MACE-MPA-0 (machine-learned potential) gives AsBi$_3$Ca$_2$Mg$_4$ (Cm) (uniaxial strain ∥ [001]: -1.2%) an elastic strain energy of 0.689 meV atom⁻¹ and a uniaxial normal stress (compression negative) of -0.640 GPa.

DFT-PBE predicts that fluorite-type Al$_2$Au (in the unit cell of AuGa$_2$) has a second-order elastic constant C$_{44}$ of 46.71 GPa, an isotropic Poisson ratio (VRH) of 0.283, a polycrystalline P-wave velocity of 4.149 km s⁻¹, a transverse elastic wave velocity in the polycrystal of 2.282 km s⁻¹ and a θ$_D$ from elastic constants of 279.5 K. Experiment gives unstrained Al2Au (Fm-3m) a Debye temperature of 192 K (from 197Au recoil-free fraction, Mössbauer recoil-free fraction).

DFT-r2SCAN predicts that Ti2HfCN2 (Imm2) (-0.5% uniaxial strain along [100]) has a near-Fermi-level density of states (DOS, window half-width ≈ 0.2 eV) of 0.350 states/eV per atom.

DFT (LDA) predicts that ordered Ge$_{0.5}$Si$_{0.5}$O$_2$ (I$\bar{4}$m2) (in the unit cell of SnSiO$_4$) has a conduction-band effective mass of 0.28 m0.

PET-OMAD-S (machine-learned potential) gives Ag$_2$KPS$_4$ (I$\bar{4}$2m) (remark: without LO-TO splitting) a highest optical phonon frequency at Γ of 515 cm^-1.

DFT-PBEsol gives Ni$_3$PtSi$_4$ (Cmmm) a near-Fermi-level density of states (DOS, window half-width ≈ 0.2 eV) of 0.333 states/eV per atom.

SevenNet-l3i5 (machine-learned potential) predicts that Bi$_2$InTl (P3m1) has a polycrystalline shear modulus in the Voigt-Reuss-Hill approximation of 5.21 GPa, a polycrystalline Young's modulus (Hill) of 14.67 GPa, a second-order elastic constant C$_{11}$ of 32.96 GPa, a second-order elastic constant C$_{12}$ of 23.09 GPa, a second-order elastic constant C$_{13}$ of 21.63 GPa and a second-order elastic constant C$_{33}$ of 36.23 GPa.

HSE06@PBE predicts that ordered RuGe$_{0.5}$Si$_{0.5}$ (P2$_1$) (uniaxial strain ∥ [001]: -0.8%) (remark: doubtful: the step to a band edge, which was taken from another method's bands, may not hold here) has a calculated minimum direct band gap of 0.318 eV. When unstrained RuGe0.5Si0.5 (alloy, P213) is measured, the band gap is 0.2 eV (electrical transport).

DFT-r2SCAN gives Hf$_2$O$_9$Pb$_3$Zr (Pmm2) a mean atomic volume of 14 Å³/atom.

LAK gives ordered Ba$_{0.5}$Sr$_{0.5}$RuO$_3$ (Imm2) (remark: doubtful: it includes the strain energy of another functional's geometry) a formation energy from the elements of -2.1 eV per atom.

SevenNet-0 (machine-learned potential) predicts that VCr2MoN4 (Pmm2) has a minimum optical phonon frequency ω$_{min}$ at the Γ point (imaginary modes negative) of 89.05 cm^-1.

DFT-PBE gives NbSiTa (P3m1) a mean atomic volume of 18 Å³/atom.

MACE-MPA-0 (machine-learned potential) gives AlAs$_6$In$_5$ (Cm) (remark: without LO-TO splitting) a highest optical phonon frequency at Γ of 323 cm^-1.

SevenNet-l3i5 (machine-learned potential) gives PbSe$_3$Sn$_2$ (P$\bar{3}$m1) (uniaxial strain ∥ [0001]: -4.5%) (remark: without LO-TO splitting) a highest optical phonon frequency at Γ of 151 cm^-1.

PET-MAD-S 1.6 (machine-learned potential) predicts that AlBIn$_2$N$_4$ (Cm) has a minimum optical phonon frequency ω$_{min}$ at the Γ point (imaginary modes negative) of -405.1 cm^-1.

DFT-r2SCAN gives Al$_2$GaO$_6$Sc (Pmma) (Pmma configuration, 67% heteroatomic pairs) a conduction-band effective mass of 0.50 m0.

DFT (LDA) gives AgMo$_6$S$_8$ (R$\bar{3}$) a formation energy from the elements of -0.9 eV per atom.

PET-MAD-S 1.6 (machine-learned potential) gives tetragonal Si$_2$W (-3.6% (001) biaxial strain, out-of-plane dimension fixed) (remark: without LO-TO splitting) a highest optical phonon frequency at Γ of 482 cm^-1. Experimentally, Si2W (I4/mmm) has a highest zone-centre phonon of 450 cm⁻¹ (film, Raman scattering).

DFT-PBEsol gives AlTi (P4/nmm) (uniaxial strain ∥ [100]: -1.5%) (remark: without LO-TO splitting) a highest optical phonon frequency at Γ of 279 cm^-1.

PET-MAD-S 1.6 (machine-learned potential) predicts that Ge$_2$NbSi$_2$Ti$_3$ (Pmmm) has a mean atomic volume of 15 Å³/atom.

PBE0 predicts that Ga4TeSeS2 (P3m1) (-3% biaxial strain in the (0001) plane, other dimensions held) has a calculated minimum direct band gap of 1.755 eV.

rev-vdW-DF2 predicts that a 2D slab of ordered Hf$_{0.75}$Ti$_{0.25}$Se$_2$ (uniaxial strain of -0.5% in the sheet plane, transverse to the shortest primitive vector) has an E$_{vac}$ − E$_{CBM}$ of 5.4 eV.

DFT-PBE gives GeIrPdSi (Pmn2$_1$) a near-Fermi-level density of states (DOS, window half-width ≈ 0.2 eV) of 0.186 states/eV per atom.

DFT-PBEsol predicts that AlO$_4$Ta (Cmmm) has a mean atomic volume of 10 Å³/atom. Experiment gives AlO4Ta (C2/m) a volume of 11.73 Å³/atom (diffraction).

DFT-PBEsol gives In$_2$O$_4$Zn (Pnma) (uniaxial strain ∥ [100]: -1.2%) a mean atomic volume of 13 Å³/atom.

DFT-r2SCAN gives HgS$_3$Zn$_2$ (P3m1) (-0.5% equibiaxial strain in (0001)) a length of lattice vector a of 3.889 angstrom, a c of 19.66 angstrom, a density of 5.515 g/cm³, a ⟨d$_{NN}$⟩ of 2.374 angstrom, a shortest S–neighbor distance in the first coordination shell of 2.315 angstrom and a longest center-to-vertex distance in the S coordination polyhedron of 2.529 angstrom.

PET-OMat-S (machine-learned potential) predicts that B$_4$La$_2$Pt$_3$Ru$_3$ (P6/mmm) has a polycrystalline shear modulus in the Voigt-Reuss-Hill approximation of 82.11 GPa, a polycrystalline Young's modulus (Hill) of 216.4 GPa, a second-order elastic constant C$_{11}$ of 306.9 GPa, a second-order elastic constant C$_{12}$ of 136.5 GPa, a second-order elastic constant C$_{13}$ of 153.1 GPa and a second-order elastic constant C$_{33}$ of 285.2 GPa.

PBE+D3(BJ) gives ordered In$_{0.25}$Ga$_{0.75}$Se (P3m1) (uniaxial strain ∥ [11$\bar{2}$0]: +1.2%) a length of lattice vector a of 3.835 angstrom, a c of 16.02 angstrom, a density of 5.167 g/cm³, a ⟨d$_{NN}$⟩ of 2.513 angstrom, a shortest Ga–neighbor distance in the first coordination shell of 2.447 angstrom and a longest center-to-vertex distance in the Ga coordination polyhedron of 2.620 angstrom.

DFT-PBE predicts that AsIn$_3$Sb$_2$ (Imm2) has a longest center-to-vertex distance in the In coordination polyhedron of 2.873 angstrom.

vdW-DF-cx gives ordered Li$_{0.8}$Na$_{0.2}$F (I4/mmm) a conduction-band effective mass of 0.79 m0.

HSE06@PBE gives ordered W$_{0.25}$Mo$_{0.75}$Te$_2$ (P$\bar{6}$m2) (uniaxial strain ∥ [11$\bar{2}$0]: -2%) a calculated minimum direct band gap of 1.432 eV.

DFT-r2SCAN gives HfN$_3$TiV (P3m1) (in the unit cell of HfTiNbN$_3$) a near-Fermi-level density of states (DOS, window half-width ≈ 0.2 eV) of 0.531 states/eV per atom.